Compound, Symmetry, System, experimental value, Method, Volume [Å3/atom]
Ti3AlB, Pm-3m, -, -, PET-OMAD-S (machine-learned potential), 15.2
fluorite-type Al₂Pt, Fm3̄m, P = 3 GPa, Al2Pt (Fm-3m) at ambient pressure: volume 17.20 Å³/atom (diffraction), GGA-PBEsol, 16.7